* B2 HfRu (space group No. 221): revPBE+D3 lattice parameter a 3.209 angstrom [expt.: a = 3.225 Å (diffraction)]
* zircon-type lutetium vanadate: GGA-PBE lattice parameter a 7.105 angstrom, unit cell dimension c 6.259 angstrom [expt.: a = 7.025, c = 6.235 Å (powder)]
* FeSi-type OsSi (space group P213): SCAN lattice parameter a 4.721 angstrom [expt.: a = 4.729 Å (cubic)]
* α-tungsten monoboride (space group No. 141): B3LYP lattice parameter a 3.148 angstrom, unit cell dimension c 17.042 angstrom [expt.: a = 3.115, c = 16.93 Å (α, MoB type)]
* Sn4As3 (space group R-3m): HSEsol lattice parameter a 4.046 angstrom, unit cell dimension c 36.599 angstrom [expt.: a = 4.087, c = 36.045 Å (X-ray diffraction)]
* neodymium aluminum oxide (NdAlO3) (space group No. 167): RPBE lattice parameter a 5.429 angstrom, unit cell dimension c 13.126 angstrom [expt.: a = 5.322, c = 12.916 Å]
* L12 TaRh3: r²SCANh lattice parameter a 3.852 angstrom [expt.: a = 3.86 Å]
* monoclinic gallium sesquiselenide: GGA-PBE lattice parameter a 6.811 angstrom, b lattice parameter 12.007 angstrom, unit cell dimension c 6.768 angstrom, unit-cell angle β 108.51 ° [expt.: a = 6.661, b = 11.652, c = 6.649 Å (X-ray powder diffraction, on the paper's own axes)]